{"compound": "Cd7P2O4S6F4", "space_group": "P-4", "method": "HSE06", "calculated least direct gap [eV]": 2.43}
{"compound": "NaMg₃AlTe₅", "space_group": "P2₁3, cubic", "method": "r2SCAN+rVV10", "net magnetic moment [μB/atom]": 0.00}
{"compound": "molybdenum ditelluride (MoTe₂)", "space_group": "P6₃/mmc, hexagonal", "method": "HSE06+D3", "net magnetic moment [μB/atom]": 0.00}
{"compound": "MoPoO₅", "space_group": "P2₁/c, monoclinic", "method": "r2SCAN", "net magnetic moment [μB/atom]": 0.00}
{"compound": "Sr₃Y₈CuF₃₂", "space_group": "Cm, monoclinic", "method": "r2SCAN0", "formation energy [eV/atom]": -4.33}
{"compound": "Bi₈W₇Se₆S₂₀", "space_group": "P3, trigonal", "method": "r2SCAN+rVV10", "volume [Å³/atom]": 24.0}
{"compound": "Ba₇Bi₂Te₄", "space_group": "P1, triclinic", "method": "r2SCAN+rVV10", "bulk modulus [GPa]": 29}
{"compound": "Pb2Ti3O8", "space_group": "C2/m", "method": "an optimally tuned hybrid (PBE-based, with a spin-orbit correction)", "calculated excess of the least direct gap over the band gap, by the optimally tuned hybrid [eV]": 0.23}
{"compound": "CsC₈Bi₃", "space_group": "P2₁/m, monoclinic", "method": "r2SCAN+rVV10", "volume [Å³/atom]": 21.4}
{"compound": "MoFeGe (331)", "space_group": "F-43m, cubic", "system": "non-spin-polarized", "method": "r2SCAN", "surface energy [J/m2]": 2.75}
{"compound": "Li₂PbTeO₆", "space_group": "Pnn2, orthorhombic", "method": "r2SCAN+rVV10", "shear modulus [GPa]": 48, "Young's modulus [GPa]": 123}
{"compound": "BeSiB₂N₄", "space_group": "Pmn2₁, orthorhombic", "method": "r2SCAN", "density [g/cm³]": 3.38, "energy above competing phases [meV/atom]": 156, "cohesive energy [eV/atom]": 6.23}
{"compound": "Y₂HfS₅", "space_group": "Pnma, orthorhombic", "system": "neutral vacant Hf site", "method": "r2SCAN", "change of the net moment by a vacancy [μB]": 0.00}
{"compound": "TiNbFe₂CoSi", "space_group": "Cmc2₁, orthorhombic", "method": "r2SCAN", "volume [Å³/atom]": 13.0}
{"compound": "MgMnO₄ (100)", "space_group": "P-1, triclinic", "method": "r2SCAN", "work function [eV]": 6.00}
{"compound": "Chevrel-phase SnMo₆S₈", "method": "r2SCAN", "volume [Å³/atom]": 18.9, "experiment": "volume = 18.39 Å³/atom (diffraction)"}
{"compound": "SrRuSi", "space_group": "P4/nmm, tetragonal", "method": "r2SCAN", "density [g/cm³]": 4.70, "cohesive energy [eV/atom]": 4.90, "states at Fermi level [per eV per atom]": 0.281}
{"compound": "MnFe₆Co (02-21)", "space_group": "R-3m, rhombohedral", "method": "r2SCAN", "work function [eV]": 4.00}
{"compound": "CaPt₈", "space_group": "P-3m1, trigonal", "method": "a learned potential, on a structure that the potential relaxed and DFT didn't", "volume by a learned potential, on a structure that it relaxed and DFT didn't [Å³ per atom]": 15.55, "formation energy by a learned potential, on a structure that it relaxed and DFT didn't [eV per atom]": -0.225, "energy above rivals by a learned potential, on a structure that it relaxed and DFT didn't [meV per atom]": 77}
{"compound": "Zn3B2N4", "space_group": "R-3m", "method": "HSE06", "calculated band gap [eV]": 2.96}
{"compound": "Ba₂Sr₄Y₃W₆N₁₈", "space_group": "C2/m, monoclinic", "method": "r2SCAN", "volume [Å³/atom]": 14.4}
{"compound": "Ag2Ga", "space_group": "P-62m", "method": "r2SCAN", "shear modulus [GPa]": 28, "Young's modulus [GPa]": 76}
{"compound": "BiRhWO₆", "space_group": "P3, trigonal", "method": "DD-r2SCANH with spin-orbit coupling", "calculated band gap [eV]": 2.27}
{"compound": "Cs₂Sc₆S₉ (0001)", "space_group": "P-31m, trigonal", "method": "r2SCAN+rVV10", "surface energy [J/m2]": 0.35}
{"compound": "LiY₂CuSe₄ (011)", "space_group": "Pmc2₁, orthorhombic", "method": "r2SCAN", "surface energy [J/m2]": 0.43}
{"compound": "GaSi₃C₃N", "space_group": "R3m, rhombohedral", "method": "r2SCAN", "change of the gap with temperature near 300 K at a fixed lattice, with r2SCAN's phonons [meV/K]": -0.229}
{"compound": "KSr2TiTa3Ru8Sn4", "space_group": "P4/mmm", "method": "r2SCAN+rVV10", "mean surface energy of the equilibrium shape [J/m²]": 0.61, "share of the equilibrium shape on its main form of face [%]": 76, "flatness of the equilibrium shape": 6.1, "elongation of the equilibrium shape": 1, "sphericity of the equilibrium shape": 0.56, "formation energy of a 5 nm particle [eV per atom]": -0.285}
{"compound": "Li2H3IO6", "space_group": "P63", "method": "r2SCAN+rVV10", "shear modulus [GPa]": 24, "Young's modulus [GPa]": 62}
{"compound": "hafnium(IV) nitride (Hf₃N₄)", "space_group": "I-43m, cubic", "method": "r2SCAN", "volume [Å³/atom]": 13.3, "experiment": "Hf3N4 (I-43d): volume = 10.75 Å³/atom (diffraction)"}
{"compound": "Ba₅Au₆", "space_group": "Cmmm, orthorhombic", "method": "r2SCAN", "formation energy [eV/atom]": -0.79}
{"compound": "Cd₇GaP₁₆", "space_group": "P1, triclinic", "method": "r2SCANh", "density [g/cm³]": 4.07}
{"compound": "Cs₄VMo₃(SO₄)₈", "space_group": "P-3, trigonal", "method": "r2SCAN+U", "shear modulus [GPa]": 20, "Young's modulus [GPa]": 48}